{"compound": "CuKCs4O2Se", "space_group": "P4/mmm", "method": "r2SCAN", "formation enthalpy [eV per atom]": -1.20}
{"compound": "InSbSe2", "space_group": "P4/mmm", "method": "PET-OMat-S (machine-learned potential)", "formation enthalpy [eV per atom]": -0.26}
{"compound": "Ti2Sc2O7", "space_group": "Fd-3m", "method": "r2SCAN", "formation enthalpy [eV per atom]": -3.53}
{"compound": "IrAg2I6", "space_group": "R-3", "method": "r²SCAN+D3(BJ)", "formation enthalpy [eV per atom]": -0.43}
{"compound": "CdGa2O4", "space_group": "P-42m", "method": "MACE-MPA-0 (machine-learned potential)", "formation enthalpy [eV per atom]": -1.72, "observed": "CdGa2O4 (cubic): formation enthalpy = -1355.6 kJ/mol (298 K)"}
{"compound": "Al5VTi6", "space_group": "P2/m", "method": "r²SCAN+rVV10", "remark": "doubtful: it includes the strain energy of another functional's geometry", "formation enthalpy [eV per atom]": -0.36}
{"compound": "CdBaNaSb", "space_group": "P4/nmm", "method": "PET-OMat-S (machine-learned potential)", "formation enthalpy [eV per atom]": -0.42}
{"compound": "Ni6Zn2N", "space_group": "P4/mmm", "method": "rSCAN", "remark": "doubtful: it includes the strain energy of another functional's geometry", "formation enthalpy [eV per atom]": -0.16}
{"compound": "WSe3 (tungsten triselenide)", "space_group": "Pm-3m", "method": "r²SCAN+rVV10", "remark": "doubtful: it includes the strain energy of another functional's geometry", "formation enthalpy [eV per atom]": 0.26}
{"compound": "ZnPd2RuSc4", "space_group": "R-3m", "method": "PET-OMat-S (machine-learned potential)", "formation enthalpy [eV per atom]": -0.70}
{"compound": "Cr10W", "space_group": "C2/m", "method": "HSE06", "remark": "doubtful: the reference from which the result counts may be unsound", "formation enthalpy [eV per atom]": 0.97}
{"compound": "InBi2S4Cl", "space_group": "C2/m", "method": "PBEsol", "formation enthalpy [eV per atom]": -0.60}
{"compound": "Hg3SnSeTe3", "space_group": "R3m", "method": "optB88-vdW", "remark": "doubtful: it includes the strain energy of another functional's geometry", "formation enthalpy [eV per atom]": -0.12}
{"compound": "C8H6Se2", "space_group": "P21/c", "method": "r²SCAN+D4", "formation enthalpy [eV per atom]": 0.10}
{"compound": "PdRu2Si2", "space_group": "P4/mbm", "method": "RPA@r²SCAN", "formation enthalpy [eV per atom]": -0.44}
{"compound": "Ni3CoSiGe", "space_group": "P3m1", "method": "r2SCAN", "formation enthalpy [eV per atom]": -0.29}
{"compound": "Ta4CoAl3", "space_group": "Cm", "method": "PBEsol", "formation enthalpy [eV per atom]": -0.11}
{"compound": "Sr2Pd3CdBi4", "space_group": "P-4m2", "method": "HSE06", "formation enthalpy [eV per atom]": -0.66}
{"compound": "As2Se3 (arsenic triselenide)", "space_group": "P-3m1", "method": "HSE06+D3(BJ)", "formation enthalpy [eV per atom]": -0.09, "observed": "As2Se3 (P21/c): formation enthalpy = -85.9 kJ/mol (at 298 K, by fluorine combustion calorimetry)"}
{"compound": "Sn2MnMgO6", "space_group": "R3", "method": "PBEsol", "formation enthalpy [eV per atom]": -1.84}
{"compound": "W7Ta", "space_group": "Cmmm", "method": "GAM", "formation enthalpy [eV per atom]": -0.05}
{"compound": "Ni3Co5Ir2", "space_group": "P3m1", "method": "PBEsol", "formation enthalpy [eV per atom]": 0.07}
{"compound": "Al2GeO", "space_group": "I-42d", "method": "PBEsol", "formation enthalpy [eV per atom]": -0.97}
{"compound": "Ti2MnFePt2Al2", "space_group": "P-4m2", "method": "PBEsol", "formation enthalpy [eV per atom]": -0.75}
{"compound": "ordered SnS0.6Se0.4", "space_group": "Immm", "method": "r2SCAN", "remark": "doubtful: it includes the strain energy of another functional's geometry", "formation enthalpy [eV per atom]": -0.39}
{"compound": "SrGe3Te4", "space_group": "Pm", "method": "revTPSS", "remark": "doubtful: it includes the strain energy of another functional's geometry", "formation enthalpy [eV per atom]": -0.49}
{"compound": "W3Ti5C2N2", "space_group": "C2", "method": "AM05", "remark": "doubtful: it includes the strain energy of another functional's geometry", "formation enthalpy [eV per atom]": -0.80}
{"compound": "Pt9MnZr2", "space_group": "P4/mmm", "method": "HSE06", "formation enthalpy [eV per atom]": -1.04}
{"compound": "Ni3Co", "space_group": "I4/mmm", "method": "MACE-MPA-0 (machine-learned potential)", "formation enthalpy [eV per atom]": 0.00}
{"compound": "W2NbS5Se", "space_group": "P3m1", "method": "r²SCAN+rVV10", "formation enthalpy [eV per atom]": -0.79}
{"compound": "Ni4PdCo2Mn", "space_group": "P-4m2", "method": "PBEsol", "formation enthalpy [eV per atom]": 0.03}
{"compound": "TlNiRhCl6", "space_group": "P-31m", "method": "vdW-DF-cx", "remark": "doubtful: it includes the strain energy of another functional's geometry", "formation enthalpy [eV per atom]": -0.96}